DFT results

* Sn₂SiGeO₈ (Imm2, No. 44): rigid-ion Morse (force field) V/N 10.4 A^3/atom
* D019 WCo₃ (P6₃/mmc, No. 194): EAM (force field) V/N 12.1 A^3/atom; vs expt.: volume 11.69 Å³/atom (diffraction)